{"compound": "Cd2Pb2SnS5", "space_group": "R3m", "method": "TASK", "m_e* [mₑ]": 0.22}
{"compound": "Rb2Ca2H4ClF", "space_group": "I4/mmm", "method": "rVV10", "m_e* [mₑ]": 0.53}
{"compound": "TiSiO4", "space_group": "I41/a", "system": "on the lattice of ZrSiO4", "method": "DFT (r2SCAN)", "remark": "without LO-TO splitting", "highest optical phonon frequency at Γ [1/cm]": 783}
{"compound": "Li2TeIBr5", "space_group": "Cm", "system": "+1% [100] uniaxial strain", "method": "HSE06+D3", "lattice parameter a [Å]": 6.956, "b [Å]": 11.80, "cell length c [Å]": 6.601, "ρ_calc [g/cm3]": 4.098, "mean nearest-neighbor separation [Å]": 2.671, "smallest first-neighbour distance of iodine [Å]": 2.843}
{"compound": "ZrTiB4", "space_group": "P6/mmm", "system": "1/1 SL", "method": "N12", "density of states within about 0.4 eV of the Fermi energy [states/eV per atom]": 0.133, "isotropically averaged Drude plasma energy [eV]": 3.883, "unscreened plasma energy in the basal plane [eV]": 4.089, "intraband plasma frequency ω_p (E ∥ c) [eV]": 3.432, "orientation-averaged ρλ product [10⁻¹⁶ Ω m²]": 22.70, "ρλ perpendicular to the c-axis [10⁻¹⁶ Ω m²]": 19.91}
{"compound": "Zn2SnO4", "space_group": "I-42d", "method": "DFT (LDA)", "remark": "doubtful: it includes the strain energy of another functional's geometry", "E_f [eV per atom]": -1.68}
{"compound": "MgCd3S3Se", "space_group": "P3m1", "system": "-1.2% biaxial strain in the (0001) plane", "method": "DFT-PBEsol", "total energy per atom referenced to zero strain [meV atom⁻¹]": 2.041, "average in-plane stress (tensile positive) [GPa]": -1.091}
{"compound": "ScNi4Cu", "space_group": "F-43m", "method": "DFT (LDA)", "remark": "without LO-TO splitting", "highest optical phonon frequency at Γ [1/cm]": 428}
{"compound": "LaZnGe", "space_group": "Imma", "method": "optB88-vdW", "density of states within about 0.2 eV of the Fermi energy [states/eV per atom]": 0.689}
{"compound": "BaPb3-type YAl3", "method": "DFT (r2SCAN)", "E_f [eV per atom]": -0.47, "expt.": "YAl3 (P63/mmc): formation enthalpy = -0.4809 eV/atom (Calvet calorimetry)"}
{"compound": "Ti", "space_group": "P6/mmm", "method": "optB88-vdW", "volume per atom [A^3/atom]": 16.8, "expt.": "Ti (P63/mmc): volume = 17.66 Å³/atom (diffraction)"}
{"compound": "Ni2Co3Pd", "space_group": "P-6m2", "system": "-1.5% biaxial strain in the (11-20) plane", "method": "DFT-PBEsol", "volume per atom [A^3/atom]": 11.1}
{"compound": "InB3P4", "space_group": "P-4m2", "method": "DFT (r2SCAN)", "calculated lowest direct band-gap energy E_dir [eV]": 0.171}
{"compound": "CaWO4", "space_group": "P2/c", "method": "DFT (r2SCAN)", "smallest first-neighbour distance of oxygen [Å]": 1.778, "longest O bond length in the first coordination shell [Å]": 2.384}
{"compound": "BaCaSb", "space_group": "P4/nmm", "method": "DFT-PBEsol", "remark": "doubtful", "intrinsic resistivity at 300 K [μΩ·cm]": 237.5}
{"compound": "ZrNbGe2O8", "space_group": "Immm", "system": "at 5 gigapascals", "method": "DFT (r2SCAN)", "lattice parameter a [Å]": 5.946, "b [Å]": 6.547, "cell length c [Å]": 6.556, "ρ_calc [g/cm3]": 5.952, "mean nearest-neighbor separation [Å]": 1.915, "average of the 6 shortest interatomic distances from the Nb site [Å]": 2.023}
{"compound": "V2S3Te", "space_group": "P3m1", "method": "rVV10", "magnetic moment per atom [μB/atom]": 0.33}
{"compound": "SrPbZn2O2S2", "space_group": "P3m1", "method": "rev-vdW-DF2", "volume per atom [A^3/atom]": 19.9}
{"compound": "SrCaLa4In2N2", "space_group": "I4/mmm", "system": "+3.6% [110] uniaxial strain", "method": "CHGNet 0.3.0 (machine-learned potential)", "remark": "without LO-TO splitting", "highest optical phonon frequency at Γ [1/cm]": 286}
{"compound": "WAlO4", "space_group": "C2/m", "system": "ε_biax = +0.5% in the (010) plane", "method": "DD-r2SCANH", "calculated bandgap energy [eV]": 2.84}
{"compound": "MgZrRh", "space_group": "P4/nmm", "method": "r2SCAN+rVV10", "calculated bandgap energy [eV]": 0.00}
{"compound": "HgBe3S3Se", "space_group": "R3m", "system": "-1% [11-20] uniaxial strain", "method": "DFT-PBEsol", "softest optical mode frequency at q = 0 (negative if unstable) [1/cm]": 35.72}
{"compound": "InGa3P4", "space_group": "Pmm2", "method": "hybrid DFT (HSE06)", "calculated lowest direct band-gap energy E_dir [eV]": 2.201}
{"compound": "ZrNiSi", "space_group": "C2/m", "method": "DFT-PBEsol", "v_L (polycrystal) [km s⁻¹]": 6.332, "aggregate shear-wave velocity V_S [km s⁻¹]": 3.257, "θ_D from elastic constants [K]": 443.6}